YHfRu2 in P4/mmm, -2.4% biaxial strain in the (001) plane
functional: GGA-PBE
volume: 17.8 Å³ per atom

PbTe in Cmcm
functional: DFT-LDA
volume: 31.6 Å³ per atom
experiment: PbTe (Fm-3m): volume = 33.90 Å³/atom (diffraction)

rock-salt VC in Fm-3m
functional: rSCAN
volume: 8.9 Å³ per atom
experiment: volume = 9.14 Å³/atom (diffraction)

B2NP in R3m, -1% biaxial strain parallel to (0001)
functional: DFT-LDA
volume: 8.5 Å³ per atom